Crystal; Space group; System; Functional; Remark; Result; lab value
TiNbCo6; P-6m2; -; DFT-PBEsol; -; "density of states within about 0.2 eV of the Fermi energy 1.165 states/eV per atom; largest single-site spin moment (m_max) 0.000 μ_B"; -
TiVSi₄; Amm2, orthorhombic; +1.2% biaxial strain in the (001) plane; DFT-PBEsol; -; "density of states within about 0.2 eV of the Fermi energy 0.518 states/eV per atom; E_strain 3.961 meV atom⁻¹; mean in-plane stress (negative in compression) 4.049 GPa"; -
Ti₂Mo₂CN₃; Imm2, orthorhombic; +6.75% shear strain between [001] and [100]; DFT-PBEsol; -; "density of states within about 0.2 eV of the Fermi energy 0.364 states/eV per atom; E_strain 25.69 meV atom⁻¹; τ_shear 12.52 GPa"; -
Al₂AsBi; P3m1, trigonal; -; PET-OMat-S (machine-learned potential); -; softest optical mode frequency at q = 0 (negative if unstable) 29.73 cm⁻¹; -
CrBr2; C2/m; at 3 GPa; rVV10; not the ground state; largest single-site spin moment (m_max) 3.464 μ_B; -
manganese(II) orthosilicate; Fd3̄m, cubic; -; rigid-ion Morse (force field); not the ground state; bulk modulus B_0 151 GPa; Mn2SiO4 (Pnma): bulk modulus = 128 GPa (298 K, isothermal)
ditantalum silicide; I4/mcm, tetragonal; -; DFT-r2SCAN; without LO-TO splitting; highest optical phonon frequency at Γ 437 cm⁻¹; -
Pt5Pd3Si8; Pm; +2% uniaxial strain along [001], other dimensions held; DFT-PBEsol; -; "mean nearest-neighbour (NN) spacing 2.431 angstrom; shortest Pt–neighbor distance in the first coordination shell 2.420 angstrom; d_max from Pt to its first coordination shell 2.957 angstrom"; -
MnFeNi₂; P4/mmm, tetragonal; -; MACE-MPA-0 (machine-learned potential); -; "G_H 98.45 GPa; Young's modulus (Voigt–Reuss–Hill average) 246.4 GPa; Poisson's ratio (Voigt–Reuss–Hill average) 0.252; longitudinal wave velocity of the polycrystalline aggregate 6.019 km/s; polycrystalline transverse sound velocity 3.468 km/s; Debye temperature Θ_D from the average sound velocity 506.9 K"; -
W3O8; Cmmm; -; DFT-PBE; -; average volume per atom 11.7 Å³/atom; -
Ge₅C₃; P4̄3m, cubic; +2% uniaxial strain along [001]; DFT-PBE; without LO-TO splitting; highest optical phonon frequency at Γ 588 cm⁻¹; -
Cd₃SSeTe; P3m1, trigonal; -1.5% biaxial strain in the (0001) plane; SCAN; doubtful: the cell may not be fully relaxed; computed E_g^dir 0.283 eV; -
WZ gallium(III) arsenide; -; -; DFT-PBEsol; -; Debye temperature Θ_D from the average sound velocity 331.4 K; GaAs (F-43m): Debye temperature = 360 K (300 K)
TiGe₂O₆; C2, monoclinic; -3% biaxial strain in the (010) plane; SevenNet-l3i5 (machine-learned potential); -; "E_strain 5.137 meV atom⁻¹; mean in-plane stress (negative in compression) -1.691 GPa"; -
ε-indium monoselenide; -; -; GW (G₀W₀@PBEsol); -; computed E_g^dir 0.842 eV; band gap = 1.31 eV (4 K, near-band-edge photoluminescence peak)
FePtNi₃; I4mm, tetragonal; -; EAM (force field); without LO-TO splitting; highest optical phonon frequency at Γ 300 cm⁻¹; -
α-quartz silicon dioxide; -; at 10 GPa; Tersoff (force field); -; average volume per atom 12.2 Å³/atom; SiO2 (P3221) at ambient pressure: volume = 12.55 Å³/atom (diffraction)
Ta₃Ge₄Si₂; C222, orthorhombic; -; DFT-r2SCAN; -; d_max from Ta to its first coordination shell 2.904 angstrom; -
Ag₅CuIn₂; Pmm2, orthorhombic; -; DFT-PBE; -; average volume per atom 18.3 Å³/atom; -
Li₄CaCdGe₂; R3̄m, rhombohedral; -; DFT-PBEsol; doubtful: it includes the strain energy of another functional's geometry; E_f -0.33 eV atom⁻¹; -
Mn₂AsCl; P4mm, tetragonal; -; vdW-DF-cx; doubtful: it relaxed to a cell whose proportions differ from the given one's by over 8%; net magnetic moment μ 0.00 μB/atom; -
CdGa₂SnO₆; P3̄m1, trigonal; -; PBE+D3(BJ); -; "unit cell dimension a 3.253 angstrom; cell length c 13.59 angstrom; ρ_calc 6.222 g cm⁻³; mean nearest-neighbour (NN) spacing 1.975 angstrom; shortest Cd–neighbor distance in the first coordination shell 2.285 angstrom; d_max from Cd to its first coordination shell 2.285 angstrom"; -
LiTiRh2; Fm-3m; -; PET-OMAD-S (machine-learned potential); -; average volume per atom 13.0 Å³/atom; -
2H delafossite cuprous aluminate; -; -; DFT-PBEsol; -; "unit cell dimension a 2.849 angstrom; cell length c 11.29 angstrom; ρ_calc 5.128 g cm⁻³; mean nearest-neighbour (NN) spacing 1.868 angstrom; shortest Cu–neighbor distance in the first coordination shell 1.855 angstrom; d_max from Cu to its first coordination shell 1.855 angstrom"; "a = 2.863, c = 11.314 Å; CuAlO2 (rhombohedral, R-3m): density = 5.104 g/cm³ (X-ray)"
Fe2CoPd; Pmmm; -; DFT (LDA); -; "density of states within about 0.2 eV of the Fermi energy 1.065 states/eV per atom; Fermi-surface average of v_F 2.748 10⁵ m/s; degree of spin polarisation around E_F -63.30 %; largest single-site spin moment (m_max) 2.665 μ_B"; -
high-temperature clinoenstatite (MgSiO3); C2/c; +1% biaxial strain in the (010) plane; rigid-ion Morse (force field); -; average volume per atom 11.1 Å³/atom; unstrained MgSiO3 (Pbca): volume = 10.42 Å³/atom (diffraction)
rutile (titania); -; -1.5% biaxial strain in the (001) plane; TPSS; -; computed E_g^dir 2.065 eV; unstrained TiO2 (rutile, P42/mnm): smallest direct gap = 3.2 eV
sinoite (disilicon dinitride oxide); -; +2% biaxial strain in the (100) plane; CHGNet 0.3.0 (machine-learned potential); -; average volume per atom 12.5 Å³/atom; unstrained Si2N2O (Cmc21): volume = 11.70 Å³/atom (diffraction)
MnFe2Co8Ni; Cmm2; -3.6% biaxial strain in the (001) plane, other dimensions held; DFT-PBE; -; "density of states within about 0.4 eV of the Fermi energy 1.284 states/eV per atom; degree of spin polarisation around E_F -23.15 %; largest single-site spin moment (m_max) 2.222 μ_B; mean in-plane stress (negative in compression) -16.72 GPa"; -
ordered Sn₀.₅Ge₀.₅Te; Pmn2₁, orthorhombic; -; DFT-PBE; -; computed electronic band gap 0.20 eV; -
copper(II) oxide; Fm3̄m, cubic; -; PET-OMat-S (machine-learned potential); -; average volume per atom 9.6 Å³/atom; CuO (C2/c): volume = 10.13 Å³/atom (diffraction)
SnMo₃S₈; Imm2, orthorhombic; -; PBE+D3(BJ); -; density of states within about 0.4 eV of the Fermi energy 0.220 states/eV per atom; -